Simulation summary

## ZrTaCSn (P3m1), 17% unlike-species pairs, P3m1 ordering
PBEsol results
N(E) within ~0.4 eV of EF: 0.443 states/eV per atom

## Sc4SrBaO8 (P-31m)
SevenNet-l3i5 (machine-learned potential) results
cell volume per atom: 17.1 A^3/atom

## InAg2F5 (Cmcm)
r2SCAN results
calculated minimum direct band gap: 1.609 eV

## Ni8N (Fm-3m), FM ordering
PBEsol results
magnetic moment: 0.25 Bohr magnetons per atom

## SnTe3 (P4/nmm), P21/m symmetry prior to optimization
LDA results
incompressibility: 54 GPa

## Rh3Ni3Ru2Al8 (P4/mmm)
PBEsol results
frequency of the lowest Γ-point optical mode (negative values denote imaginary frequencies): 103.7 cm⁻¹

## In4Ca3O9 (R32)
PBEsol results
remark: doubtful
hole effective mass (harmonic mean over directions): 1.616 m₀

## PbUSr2O6 (Fm-3m)
r2SCAN results
remark: without LO-TO splitting
highest optical phonon frequency at Γ: 739 cm⁻¹

## AlPdSr (P-62m)
MS0 results
formation energy per atom: -0.56 eV/atom

## CoZr2Ge (P2_1/m), biaxially strained by +0.5% in the (010) plane
r2SCAN results
a-axis lattice constant: 5.450 angstrom
lattice parameter b: 3.730 angstrom
c-axis lattice parameter: 7.523 angstrom
mass density: 7.308 g cm⁻³
⟨dNN⟩: 2.548 angstrom
shortest Zr–X distance (X in the first shell): 2.616 angstrom

## PdNiPt8La2 (P6/mmm), biaxially strained by -2% in the (10-10) plane
HSE06 results
N(E) within ~0.4 eV of EF: 0.529 states/eV per atom

## Cu3Ag7 (C2/m), 12 GPa
r2SCAN results
a-axis lattice constant: 9.309 angstrom
lattice parameter b: 2.811 angstrom
c-axis lattice parameter: 11.04 angstrom
mass density: 10.97 g cm⁻³
⟨dNN⟩: 2.610 angstrom
shortest Ag–X distance (X in the first shell): 2.548 angstrom

## Sc4SbS3 (I4/mmm)
r2SCAN results
N(E) within ~0.2 eV of EF: 0.489 states/eV per atom

## Al4Cu5Pt (P3m1), biaxially strained by -3.6% in the (0001) plane
WC results
remark: doubtful
N(E) within ~0.2 eV of EF: 0.297 states/eV per atom

## SrBaNa2B2O6 (Cm)
r2SCAN results
CBM effective mass: 0.55 m₀

## BaAg2 (Imma), on the lattice of BaZn2
r2SCAN results
calculated band gap Eg: 0.00 eV

## HgB2C8N8 (P-3m1)
MVS results
CBM effective mass: 1.22 m₀

## rhombohedral S (R-3), -1.5% biaxial strain in the (11-20) plane
GW (G0W0 from PBEsol) results
calculated minimum direct band gap: 3.821 eV
median of the optical transition energies: 7.794 eV

## PdLa4O7 (C2/m), +1% axial strain in the [001] direction
PET-OMAD-S (machine-learned potential) results
strain-induced change in total energy: 0.508 meV/atom
applied uniaxial stress (σ > 0 for tension): 0.602 GPa

## GaAl2P3 (Immm)
r2SCAN results
formation energy per atom: -0.25 eV/atom

## Cd5SeTe4 (I-4m2)
HSE06 results
incompressibility: 41 GPa

## GaAu2PdSc4 (R-3m)
MACE-MPA-0 (machine-learned potential) results
remark: without LO-TO splitting
highest optical phonon frequency at Γ: 187 cm⁻¹

## LuAg2O4 (I41/a)
MACE-MPA-0 (machine-learned potential) results
C44: 47.45 GPa
Poisson's ratio (Voigt–Reuss–Hill average): 0.335
vL (polycrystal): 5.101 km/s
polycrystalline shear wave velocity: 2.540 km/s
Debye temperature derived from elastic moduli: 367.5 K

## Cs4Au2PBi (Amm2)
HSE06 results
formation energy per atom: -0.48 eV/atom

## Ti2NaCl6 (P-31m)
LDA results
magnetic moment: 0.33 Bohr magnetons per atom

## ZrTeSe4 (C2/m)
rev-vdW-DF2 results
CBM effective mass: 0.12 m₀

## B2 MnRh
SevenNet-l3i5 (machine-learned potential) results
cell volume per atom: 14.1 A^3/atom
expt.: volume = 14.10 Å³/atom (diffraction)

## In3AgNiRh (Amm2)
WC results
N(E) within ~0.2 eV of EF: 0.448 states/eV per atom

## InMn4Zr (F-43m), parallel spin alignment
TASK results
calculated band gap Eg: 0.00 eV

## SnCo2Cr (Fm-3m), in the CrRh2Sn lattice
HSE06 results
calculated band gap Eg: 0.00 eV

## Cu8W (I4/mmm)
PBEsol results
formation energy per atom: 0.20 eV/atom

## GeSeTe (Immm), 1.5 GPa
rVV10 results
cell volume per atom: 29.7 A^3/atom